r2SCAN predicts that ZnO (P3m1) has a cell volume per atom of 11.8 Å^3/atom. Experiment gives ZnO (P63mc) a volume of 11.90 Å³/atom (293 K, diffraction).
r2SCAN gives NbNiAs2 (No. 62) a magnitude of CQ(Ni) of 10.9 MHz and a highest pure quadrupole resonance frequency of nickel of 5.66 MHz.